{"compound": "Mn2CoSn", "space_group": "F-43m", "system": "at 20 GPa", "method": "DFT-PBEsol", "net magnetic moment μ [Bohr magnetons per atom]": 0.75, "experimental value": "Mn2CoSn (F-43m) at ambient pressure: saturation moment per atom 0.745 μB (polycrystal, 5 K, SQUID)"}
{"compound": "monoclinic PbHgS2", "space_group": "P21/m, #11", "method": "LDA (VWN)", "computed energy band gap [eV]": 0.35}